| formula | space group | system | theory | remark | theoretical band gap [eV] | experiment |
|---|---|---|---|---|---|---|
| NaLiTaNbO6 | R3 | - | GW (G0W0@PBE) | - | 4.66 | - |
| monoclinic Al2 As3 In4 P3 | Cm, no. 8 | - | B3LYP | - | 1.73 | - |
| tetragonal ordered Mg0.5Zn0.5O | P4/mmm, no. 123 | - | DFT (r2SCAN) | - | 2.34 | Mg0.5Zn0.5O (alloy): band gap = 4.5 eV (film) |
| trigonal Se1 Te1 Zr1 | P-3m1, no. 164 | two-dimensional crystal, 3L | LDA (VWN) | - | 0.00 | - |
| CrBr3 | - | sheet | hybrid DFT (HSE06) | - | 3.08 | - |
| Mg3Zn4CdS8 | Pm | - | DFT (PBE) | - | 2.23 | - |
| trigonal Ba1 Mn1 O6 Sn1 Sr1 | P3m1, no. 156 | - | hybrid DFT (HSE06) | doubtful: the k-points may have missed a band edge, or a crossing of bands | 3.82 | - |
| ZrTiO4 | P21 | (001) surface, 10.3 Å film | DFT (PBEsol) | - | 2.63 | bulk ZrTiO4 (alloy, Pbcn): band gap = 3.65 eV (diffuse reflectance at room temperature) |
| Hf3TiO8 | I-42m | - | PBE0 | - | 5.86 | - |
| Sb2 Se1 Te2 | - | two-dimensional crystal | HSE06@PBE | - | 1.17 | - |
| tetragonal ordered AlP0.4As0.6 | I-4m2, no. 119 | - | hybrid DFT (HSE06) | - | 2.10 | - |
| 2H-WS2 | P63/mmc | sheet, 2 layers | HSE06@PBE | - | 1.97 | WS2 (monolayer, P63/mmc): optical gap = 1.96 eV (monolayer, 300 K, photoluminescence) |
| Ga2S2Se | Cc | (010) surface, 13.1 Å film | DFT (PBEsol) | - | 1.43 | - |
| trigonal C1 Ta1 W1 | P3m1, no. 156 | (11-20) slab, 4.6-Å-thick slab | DFT (r2SCAN) | - | 0.00 | - |
| wurtzite boron nitride | - | - | DFT (PBE) | - | 5.18 | BN (phase not stated): band gap = 5.9 eV (298 K) |
| face-centered cubic metallic lead | - | (001) slab, 14.8-Å-thick slab | PW91 | - | 0.00 | bulk Pb (Fm-3m): band gap = 0 eV (a metal, no gap) |
| K3P | P63/mmc | (0001) surface, 20.3 Å film | hybrid DFT (HSE06) | - | 0.73 | - |
| Zn2SnSiN4 | Pc | - | HSE06@PBE | - | 2.65 | - |
| monoclinic Pt1 S1 Se1 | P2_1/m, no. 11 | two-dimensional crystal, 2L | PBE+D3(BJ) | - | 0.49 | - |
| rhombohedral As1 I1 Mg2 | R3m, no. 160 | (11-20) slab, 4.4-Å-thick slab | HSE06@PBE | - | 2.61 | - |
| orthorhombic Al1 Ga2 Sb3 | Imm2, no. 44 | (100) slab, 8.7-Å-thick slab | optB88-vdW | - | 0.79 | - |
| rhombohedral ordered Ga0.5In0.5N | R-3m, no. 166 | - | DFT (r2SCAN) | - | 0.83 | Ga0.5In0.5N (alloy, wurtzite, P63mc): band gap = 1.75 eV (film, 295 K, optical absorption) |
| Bi2O2Se | I4/mmm | (101) surface, 3.7 Å film | HSE06+D3(BJ) | - | 2.40 | - |
| orthorhombic Al3 As3 Ga2 P2 | Imm2, no. 44 | (100) slab, 4.0-Å-thick slab | DFT (PBEsol) | - | 1.89 | - |